Computed values

Within optB88-vdW, Cu2CdSnSe3Te (Cm) (-1.5% biaxial strain in the (010) plane) is found to have a volume of 26.3 Å³/atom.
InGa2PSb2 (P3m1) (at 2 GPa) was studied in r²SCAN, where its volume equals 27.0 Å³/atom.
Within PET-MAD-S 1.6 (machine-learned potential), TiCsFrCl6 (F-43m) is found to have a volume of 30.2 Å³/atom.
InSbO4 (Cmcm) was studied in MS-PBEl, where its volume equals 15.1 Å³/atom.
CdHg3SeTe3 (R3m) was studied in Stillinger-Weber (force field), where its volume equals 32.3 Å³/atom.
Within Hartree-Fock, Pb2Sb2O7 (C2/m) is found to have a volume of 18.6 Å³/atom. Measurements on Pb2Sb2O7 (Fd-3m) find a volume of 12.78 Å³/atom (diffraction).
InTlThF6 (P-6) was studied in GGA-PBEsol, where its volume equals 17.0 Å³/atom.
Within SevenNet-0 (machine-learned potential), CdZn3O2S2 (C2) is found to have a volume of 17.0 Å³/atom.
Pd3NiSi8 (Pm-3m) was studied in r²SCAN, where its volume equals 15.3 Å³/atom.
Within r²SCAN, RaBa3F8 (Pm-3m) is found to have a volume of 20.3 Å³/atom.
RuMo (P4/nmm) was studied in SOGGA11, where its volume equals 15.1 Å³/atom.
Within DFT-LDA, B7NAs6 (R3) is found to have a volume of 11.9 Å³/atom.
YMn2Pb2 (I4/mmm) was studied in HISS (remark: not the ground state), where its volume equals 25.2 Å³/atom.
KGaSi (P-6m2) was studied in PET-MAD-S 1.6 (machine-learned potential), where its volume equals 26.5 Å³/atom.
cubic GeTe (Fm-3m) was studied in LAK, where its volume equals 28.5 Å³/atom. Experiment gives GeTe (Fm-3m) a volume of 27.27 Å³/atom (diffraction).
Pb7HgTe8 (Pmmm) was studied in GGA-PBEsol, where its volume equals 32.7 Å³/atom.
Within HSE, SrCa3Sn2O8 (Pm) is found to have a volume of 13.5 Å³/atom.
B3N2P (I-4m2) was studied in DFT-LDA, where its volume equals 7.5 Å³/atom.
SnPbSe2 (P4/mmm) was studied in SCAN, where its volume equals 28.2 Å³/atom.
CuBS2 (I-42d) (+2.25% biaxial strain in the (100) plane) was studied in WC, where its volume equals 14.2 Å³/atom.
AlGa2PAs2 (Cm) was studied in r²SCAN, where its volume equals 21.9 Å³/atom.
TaMo2VS8 (Pmm2) was studied in DFT-LDA, where its volume equals 16.9 Å³/atom.
Within mBEEF, Ni2KSe2 (I4/mmm) (at a pressure of 8 GPa) is found to have a volume of 17.7 Å³/atom. Measurements on Ni2KSe2 (I4/mmm) at ambient pressure find a volume of 20.49 Å³/atom (300 K, diffraction).
Au2CdSiSe4 (I-42m) was studied in HSE, where its volume equals 25.4 Å³/atom.